monoclinic Si5C3 (space group Pm, No. 6); MEAM (force field); average volume per atom 12.6 Å^3/atom
rhombohedral MgCdZn3S5 (space group R3m, No. 160); PET-OMat-S (machine-learned potential); average volume per atom 21.9 Å^3/atom
LaMgBiSb (space group P4/nmm); GGA-PBE; average volume per atom 29.3 Å^3/atom
rhombohedral Au4Li (space group R-3m, No. 166); r²SCAN; average DOS within approximately ±0.2 eV of the Fermi level 0.266 states/eV per atom
tetragonal ordered PbSe0.25Te0.75 (space group P4/mmm, No. 123); PET-OMat-S (machine-learned potential); K0 35 GPa
HfTiO4 (space group P-3m1), on the lattice of HfSiO4; GGA-PBEsol; electron effective mass 1.01 m0
ferroelectric orthorhombic zirconium dioxide, -1% equibiaxial strain in (001); PET-OMAD-S (machine-learned potential); average volume per atom 11.1 Å^3/atom [measured: unstrained ZrO2 (Pca21): volume 11.28 Å³/atom (diffraction)]
tetragonal Sr2GaTaO6 (strontium gallium tantalate) (space group I4/m, No. 87); LDA; calculated E_gap 3.99 eV
monoclinic HfGeSi4N8 (space group Pm, No. 6); GGA-PBE; hole effective mass mh* harmonically averaged over directions 1.197 m0
open-framework silicon (Si24) (space group Cmcm, No. 63); GGA-PBEsol; polycrystalline longitudinal sound velocity 8.152 km/s; vt (polycrystal) 4.638 km/s; elastic-constant Debye temperature TD 551.2 K [measured: Si (Fd-3m): longitudinal speed of sound 9.2 km/s, transverse speed of sound 5.35 km/s (298 K, isotropic average from elastic moduli); Si (cubic, Fd-3m): Debye temperature 645 K (single crystal)]
rhombohedral Li2TiWO6 (space group R3, No. 146), [0001] axis strained uniaxially by -1.2%; mBJ; calculated E_gap 3.68 eV
tetragonal BiOCl (space group P4/nmm), +1% uniaxial strain along [001]; LDA; E_strain 0.244 meV atom⁻¹; uniaxial stress σ (positive in tension) 0.463 GPa
rhombohedral Y2Ni2SiTe (space group R3m, No. 160), -1% equibiaxial strain in (0001); LDA; E_strain 2.027 meV atom⁻¹; average in-plane normal stress (+ tensile, − compressive) -1.683 GPa
Y2Sc4InN7 (space group R3m); GGA-PBEsol; calculated smallest direct gap 0.898 eV
monoclinic ZrTi2PtSi4 (space group Pm, No. 6), [010] axis strained uniaxially by +3%; GGA-PBE; calculated E_gap 0.00 eV
rhombohedral LiTiO2 (space group R-3m, No. 166); GGA-PBEsol; average volume per atom 10.9 Å^3/atom
ferroelectric orthorhombic hafnia, +2% equibiaxial strain in (001); GGA-PBEsol; calculated E_gap 4.32 eV [measured: unstrained HfO2 (phase not stated): band gap 5.8 eV (approximate value)]
rhombohedral Ag5Sb (space group R32, No. 155); GGA-PBEsol; calculated density 10.22 g/cm3; mean NN distance 2.908 Å; cell length a 5.120 Å; lattice constant c 14.19 Å; average Ag-site bond length (12 nearest neighbors) 2.936 Å
CuAu-ordered InGaSb2 (space group P-4m2); HSE; calculated E_gap 0.00 eV [measured: Ga0.5In0.5Sb (alloy, F-43m): band gap 0.34 eV]
Sn2SiS6, sheet; HSE; calculated E_gap 2.14 eV
trigonal Ni4AlAs3 (space group P-3m1, No. 164), 12% unlike-species pairs, P-3m1 ordering; GGA-PBE (remark: doubtful: it includes the strain energy of another functional's geometry); total energy with respect to the P-6m2-ordered phase 13.96 meV atom⁻¹
SnGeSb4Te8, sheet, -1% uniaxial strain along a shortest lattice vector; GGA-PBE; ionization potential 4.71 eV
1T-palladium ditelluride, under an applied pressure of 2 GPa; r²SCAN; softest optical mode frequency at q = 0 (negative if unstable) 73.00 1/cm
SnSi4Ge5 (space group Imm2), +4.5% shear strain between [001] and [100]; GGA-PBE; mean NN distance 2.435 Å; shortest bond length from Si to its first coordination sphere 2.415 Å; longest Si bond length in the first coordination shell 2.483 Å
orthorhombic Mo2RuCuAl8 (space group Pmm2, No. 25), +1% equibiaxial strain in (001); r²SCAN; longest Ru bond length in the first coordination shell 2.809 Å; strain perpendicular to the (001) plane -0.406 %
rhombohedral CeZr (space group R-3m, No. 166); GGA-PBEsol; calculated density 8.043 g/cm3; mean NN distance 3.203 Å; cell length a 3.203 Å; average Zr-site bond length (12 nearest neighbors) 3.233 Å
InGaN2 (space group P-4m2); B3LYP; calculated E_gap 1.65 eV [measured: In0.5Ga0.5N (alloy, wurtzite, P63mc): band gap 1.75 eV (film, 295 K, optical absorption)]
trigonal Mg8S4Se3Te (space group P3m1, No. 156), +0.75% equibiaxial strain in (0001); LDA; hole effective mass mh* harmonically averaged over directions 0.444 m0
GaAl2P3 (space group P3m1); GGA-PBEsol; calculated smallest direct gap 2.023 eV
monoclinic Ta3Ge4Si2 (space group C2, No. 5); rev-vdW-DF2; average DOS within approximately ±0.2 eV of the Fermi level 0.394 states/eV per atom
orthorhombic CsPbBr2I (space group Imma, No. 74), chemically ordered, C2/m; PBE+D3(BJ); hole effective mass mh* harmonically averaged over directions 0.140 m0
monoclinic Na4B2O5 (space group C2/c, No. 15), (100) plane strained biaxially by +2%, remaining dimensions unchanged; LDA; calculated E_gap 3.22 eV